According to r2SCAN+rVV10, LuAcPt (P4/nmm) has a volume of 27.7 Å³/atom. At the r2SCAN meta-GGA level, Al3Ra (Cmcm) shows a volume of 27.7 Å³/atom. At the r2SCAN meta-GGA level, SnNi4Lu (F-43m) shows a volume of 13.9 Å³/atom. Experiment gives it a volume of 14.18 Å³/atom (diffraction). At the r2SCAN+rVV10 level, LiSbClF5 (P1) shows a volume of 14.9 Å³/atom. According to r2SCAN meta-GGA, ZnK2GeO4 (I-4) has a volume of 15.1 Å³/atom. According to r2SCAN meta-GGA, NiRaSi (Pnma) has a volume of 26.2 Å³/atom. At the r2SCAN meta-GGA level, AgMgBaNa (P4/nmm) shows a volume of 33.7 Å³/atom. According to GGA-PBEsol, Li7Mg2Ga7O16 (P2/m) has a volume of 8.9 Å³/atom. According to r2SCAN meta-GGA, TaO(AsO4) (P212121) has a volume of 15.2 Å³/atom. According to r2SCAN meta-GGA, tetragonal yttrium oxyfluoride (P4/nmm) has a volume of 13.3 Å³/atom. In experiments on YOF (R-3m), the volume is 13.10 Å³/atom (diffraction). At the r2SCAN meta-GGA level, RhNdSi3 (I4mm) shows a volume of 17.5 Å³/atom. At the r2SCAN meta-GGA level, strontium hexafluorosilicate (R-3m) shows a volume of 11.6 Å³/atom. According to r2SCAN meta-GGA, Pt5Si2 (I4/mmm) has a volume of 15.4 Å³/atom. At the r2SCAN meta-GGA level, YNiCd (P-62m) shows a volume of 19.8 Å³/atom. At the r2SCAN+rVV10 level, Bi3LiO6 (R3) shows a volume of 13.8 Å³/atom. At the optB86b-vdW level, CdI2-type tin diselenide shows a volume of 26.2 Å³/atom. Experiment gives it a volume of 25.64 Å³/atom (diffraction). At the r2SCAN meta-GGA level, kotulskite (palladium monotelluride) (P6_3/mmc) shows a volume of 21.7 Å³/atom. Experimentally, it has a volume of 21.17 Å³/atom (diffraction). According to r2SCAN meta-GGA, sodium thioarsenate (P-42_1c) has a volume of 22.0 Å³/atom. At the r2SCAN meta-GGA level, CuTaF6 (P312) shows a volume of 13.7 Å³/atom. At the r2SCAN meta-GGA level, Bi4NiSm2 (P-4m2) shows a volume of 27.9 Å³/atom. At the r2SCAN+rVV10 level, KSiN2H (Pca2_1) shows a volume of 11.8 Å³/atom. According to r2SCAN+rVV10, TaSn2CoS8 (P1) has a volume of 21.1 Å³/atom. According to r2SCAN+rVV10, ZrSe2 (Fd-3m) has a volume of 26.0 Å³/atom. At the r2SCAN meta-GGA level, cobalt diphosphide (Pnnm) shows a volume of 13.0 Å³/atom.